{"compound": "NaBiSe2", "space_group": "R-3m, rhombohedral", "method": "r²SCAN", "average volume per atom [Å^3/atom]": 26.9}
{"compound": "NiSn3P4", "space_group": "I-42m", "system": "at 4 GPa", "method": "GGA-PBE", "average volume per atom [Å^3/atom]": 22.3}
{"compound": "Sr2PbO4", "space_group": "Pbam", "system": "+1.5% uniaxial strain along [100]", "method": "PET-OMat-S (machine-learned potential)", "average volume per atom [Å^3/atom]": 16.3, "lab value": "unstrained Sr2PbO4 (Pbam): volume 15.47 Å³/atom (diffraction)"}
{"compound": "Pt3Bi2Se2", "space_group": "I213", "system": "+1% uniaxial strain along [110]", "method": "SevenNet-0 (machine-learned potential)", "average volume per atom [Å^3/atom]": 23.1}
{"compound": "HfSn2SiO8", "space_group": "Cmmm, orthorhombic", "system": "+1.5% (001) biaxial strain", "method": "revTPSS", "average volume per atom [Å^3/atom]": 11.5}
{"compound": "Sn2Si3GeSb8", "space_group": "Pm, monoclinic", "method": "GGA-PBEsol", "average volume per atom [Å^3/atom]": 30.2}
{"compound": "zinc-blende SiGe", "system": "+0.8% (110) biaxial strain", "method": "GFN1-xTB (tight binding)", "average volume per atom [Å^3/atom]": 23.4}
{"compound": "BaLi4La", "space_group": "F-43m, cubic", "method": "GGA-PBEsol", "average volume per atom [Å^3/atom]": 28.6}
{"compound": "ZnGeN2", "space_group": "P3m1", "method": "GGA-PBEsol", "average volume per atom [Å^3/atom]": 11.5, "lab value": "ZnGeN2 (Pna21): volume 11.40 Å³/atom (diffraction)"}
{"compound": "chalcopyrite AgGaSe2", "space_group": "I-42d", "method": "vdW-DF2", "average volume per atom [Å^3/atom]": 28.8, "lab value": "volume 24.42 Å³/atom (diffraction)"}
{"compound": "PSe", "space_group": "P-3m1", "method": "PBE+D3(BJ)", "average volume per atom [Å^3/atom]": 19.3}
{"compound": "delta′-NbN", "system": "+0.5% (0001) biaxial strain", "method": "r²SCAN", "average volume per atom [Å^3/atom]": 10.7, "lab value": "unstrained NbN (P63/mmc): volume 10.55 Å³/atom (diffraction)"}